Simulation summary

## Ti6CO2 (P-31m)
PBEsol+DMFT results
theoretical VBM–CBM gap: 0.00 eV

## Li2Tl2SSe3 (C2)
HSEsol results
K0: 34 GPa

## Ni3S (Cmcm)
DFT-LDA results
DOS near EF (about ±0.2 eV): 0.920 states/eV per atom

## InGa2BSb4 (R3m)
DFT-LDA results
atomic volume: 26.6 Å3/atom

## ordered SrTa0.5Nb0.5F7 (Pm), (001) in-plane biaxial strain of -1.5%
r²SCAN results
unit-cell edge length a: 4.798 Å
unit cell dimension b: 7.108 Å
cell parameter along the c axis: 6.813 Å
mass per unit volume: 5.128 g/cc
average nearest-neighbor distance: 2.011 Å
shortest Ta–neighbor distance in the first coordination shell: 1.912 Å

## Ta2NbRu3Ni3Cu3 (P-1)
GGA-PBEsol results
DOS near EF (about ±0.4 eV): 0.372 states/eV per atom
isotropic shear modulus μ (Hill approximation): 108.7 GPa
Hill Young's modulus EH: 283.8 GPa
Γ-point frequency of the computational cell's topmost phonon branch: 261.1 cm^-1
energy of mixing ΔE_mix (reference states: NbRuNiCu and TaRuNiCu, both in space group Pmmm): 0.136 meV/atom
Hill-averaged Poisson ratio: 0.305

## SrNiSeO6 (P312)
DFT-LDA results
remark: doubtful
average ε∞: 5.827
n∞ (orientational average): 2.414

## Cs2Rb2OIBr (I4mm)
evGW0@PBEsol results
theoretical direct band gap: 2.828 eV

## Ba2GaVO6 (Fm-3m), at the lattice parameters of Ba2GaTaO6
GW (G0W0 from HSE06) results
theoretical VBM–CBM gap: 2.78 eV

## Ga2SiTe (I-42d)
PBEsol+D3 results
enthalpy of formation: -0.12 eV per atom

## YZrCu2Sn2 (P-6m2)
HSE results
lowest optical phonon frequency at Γ (imaginary shown as negative): 93.82 cm^-1

## Y2LuAlS6 (R3)
optB88-vdW results
theoretical VBM–CBM gap: 2.15 eV

## Zr3TaC (Pm-3m)
GGA-PBEsol results
atomic volume: 18.3 Å3/atom

## two-layer pseudowollastonite (calcium metasilicate), -1.2% uniaxial deformation along [001]
GGA-PBEsol results
atomic volume: 13.1 Å3/atom
measured: unstrained CaSiO3 (C2/c): volume 13.27 Å³/atom (diffraction)

## titanite-type CaSi2O5 (C2/c)
r2SCAN+D3(BJ)-ATM results
atomic volume: 10.0 Å3/atom
measured: volume 10.00 Å³/atom (diffraction)

## InGa3N3As (P3m1)
DFT-LDA results
DOS near EF (about ±0.2 eV): 0.115 states/eV per atom